Computed values

evGW0@r2SCAN predicts that scheelite-type CaMoO4 (I41/a) has a calculated E$_g$ of 5.84 eV. Experiment gives it a band gap of 4.5 eV (tetragonal scheelite, single crystal, optical absorption). DFT-r2SCAN gives Mg$_2$Mn$_5$STe$_6$ (R3m) (remark: not the ground state) a mass density of 4.273 g/cm^3, a mean distance to the closest neighbouring atom of 2.692 Å, a unit cell dimension a of 4.446 Å, a cell length c of 76.34 Å and an average Mn-site bond length (4 nearest neighbors) of 2.727 Å.